Calculated properties

Compound  Symmetry  System  experiment  Method  Remark  Result
ilmenite CdSnO3  -  uniaxial strain ∥ [11-20]: +1.5%, transverse dimensions constant  -  PBEsol  doubtful  low-frequency dielectric constant 13.4
GeSe2O6  P21/c  +0.5% (100) biaxial strain  unstrained GeSe2O6 (P21/c): band gap 5.27 eV (powder, optical diffuse reflectance)  PBEsol  -  computed direct band gap 4.059 eV
BaAg3Pb  I4mm  -  -  PBEsol  -  electronic density of states near the Fermi level (within about 0.2 eV) 0.480 states/eV per atom
K2TlGaSe6  Cm  -  -  PBEsol  doubtful: the cell and its end members may not have kept one structure  ΔH_mix relative to KTlSe3 (Cmc21) and KGaSe3 (Cmc21) 63.80 meV/atom